{"formula": "β-Ga2O3", "sg": "C2/m", "case": "(001) surface, 16.8 Å film", "xc": "rev-vdW-DF2", "conduction band minimum below the vacuum level [eV]": 5.8, "experiment": "Ga2O3 (C2/m): electron affinity = 4 eV (approximate)"}
{"formula": "chalcopyrite CuInSe2", "sg": "I-42d, No. 122", "case": "(110) surface, 6.2 Å thin film", "xc": "DFT (PBE)", "conduction band minimum below the vacuum level [eV]": 4.3, "experiment": "CuInSe2 (chalcopyrite, I-42d): electron affinity = 4.58 eV (300 K)"}
{"formula": "NaBiCl4", "sg": "C2/m, No. 12", "case": "atomically thin sheet, N = 2 layers", "xc": "PBE+D3(BJ)", "conduction band minimum below the vacuum level [eV]": 4.8}
{"formula": "BP", "case": "(110)-oriented slab, approximately 10 Å thick, with As on the outermost P sites", "xc": "DFT (PBEsol)", "conduction band minimum below the vacuum level [eV]": 4.8}
{"formula": "SnS2", "sg": "I-42d, No. 122", "case": "(110) surface, 13.6 Å thin film", "xc": "HSE06@PBE", "conduction band minimum below the vacuum level [eV]": 4.7, "experiment": "SnS2 (P-3m1): electron affinity = 4.24 eV"}
{"formula": "MgHf2O5", "sg": "Cmcm, No. 63", "case": "(001) surface, 15.5 Å thin film", "xc": "DFT-LDA", "conduction band minimum below the vacuum level [eV]": 1.8}
{"formula": "GaSe", "sg": "P-6m2", "case": "sheet, 1 layer", "xc": "PBEsol+D3(BJ)", "conduction band minimum below the vacuum level [eV]": 3.9, "experiment": "GaSe (phase not stated): electron affinity = 3.35 eV"}
{"formula": "rock salt MgO", "case": "(001) surface, 10.6 Å thin film", "xc": "HSE06 hybrid DFT", "conduction band minimum below the vacuum level [eV]": 1.4, "experiment": "MgO (Fm-3m): electron affinity = 1.2 eV"}
{"formula": "alpha-GeSe", "sg": "Pnma", "case": "sheet, 1 layer", "xc": "RPBE", "conduction band minimum below the vacuum level [eV]": 3.3, "experiment": "GeSe (Pnma): electron affinity = 4.27 eV (ionisation energy less the band gap)"}
{"formula": "B1 AgCl", "case": "(001) surface, 16.8 Å thin film", "xc": "r2SCAN meta-GGA", "conduction band minimum below the vacuum level [eV]": 4.2, "experiment": "AgCl (Fm-3m): electron affinity = 3 eV"}
{"formula": "α-SnO", "sg": "P4/nmm", "case": "sheet, 3 layers", "xc": "DFT-LDA", "conduction band minimum below the vacuum level [eV]": 4.0, "experiment": "SnO (P4/nmm): electron affinity = 3.8 eV (printed film about 4 nm thick, UPS)"}
{"formula": "TiO2-B", "case": "(100) surface, 17.5 Å thin film", "xc": "SCAN", "conduction band minimum below the vacuum level [eV]": 4.7, "experiment": "TiO2 (phase not stated): electron affinity = 3.9 eV"}